{"formula": "GeSSe", "sg": "Cmmm", "xc": "SOGGA", "calculated energy gap [eV]": 1.10}
{"formula": "W2Re2TeSSe6", "sg": "Pm, No. 6", "xc": "vdW-DF3-opt1", "calculated energy gap [eV]": 0.00}
{"formula": "Ca2Ti2SnSiO10", "sg": "C2, No. 5", "case": "(010) biaxial strain, ε = +2.25%", "xc": "r2SCAN+D3(BJ)", "calculated energy gap [eV]": 3.12}
{"formula": "CdHgZn2S4", "sg": "Cm, No. 8", "case": "uniaxial strain ∥ [010]: +1.5%", "xc": "evGW0@r2SCAN", "calculated energy gap [eV]": 2.22}
{"formula": "CsLaSeTe", "sg": "R3m, No. 160", "xc": "PBE0", "calculated energy gap [eV]": 3.08}
{"formula": "SrMg2H6", "sg": "P4/mmm", "xc": "DFT (PBEsol)", "calculated energy gap [eV]": 2.52}
{"formula": "copper indium ditelluride", "sg": "I-42d, No. 122", "case": "uniaxial strain ∥ [100]: -3%", "xc": "DFT (PBEsol)", "calculated energy gap [eV]": 0.00, "expt.": "unstrained CuInTe2 (I-42d): band gap = 1.06 eV"}
{"formula": "CrNbC2", "sg": "Pmm2, No. 25", "xc": "DFT-LDA", "calculated energy gap [eV]": 0.00}
{"formula": "ScIrRhGa", "sg": "F-43m, No. 216", "case": "cell parameters taken from ScIrCoGa", "xc": "HSE06 hybrid DFT", "calculated energy gap [eV]": 0.00}
{"formula": "LN-type zinc metatitanate", "xc": "WC", "calculated energy gap [eV]": 2.90, "expt.": "ZnTiO3 (R-3): band gap = 3.06 eV"}
{"formula": "CuNiP", "sg": "P4/nmm, No. 129", "xc": "HSE06 hybrid DFT", "calculated energy gap [eV]": 0.00}
{"formula": "CaGeF6", "sg": "R-3, No. 148", "case": "cell parameters taken from SrGeF6", "xc": "HSE06 hybrid DFT", "remark": "doubtful", "calculated energy gap [eV]": 8.36}
{"formula": "α-mercury(II) sulfide", "case": "(0001) plane strained biaxially by +3%, remaining dimensions unchanged", "xc": "PBEsol+D3(BJ)", "calculated energy gap [eV]": 1.57, "expt.": "unstrained HgS (cinnabar (alpha), P3121): band gap = 2.1 eV (direct)"}
{"formula": "KCuSe", "sg": "Cmcm, No. 63", "case": "cell parameters taken from KCuS", "xc": "HSE03", "calculated energy gap [eV]": 2.47}
{"formula": "ordered Ge0.25Si0.75", "sg": "P2/m, No. 10", "xc": "HSE06 hybrid DFT", "calculated energy gap [eV]": 1.03}
{"formula": "Hg3Zn3Se4Te2", "sg": "Cm", "case": "at 1.5 GPa", "xc": "DFT (PBEsol)", "calculated energy gap [eV]": 0.00}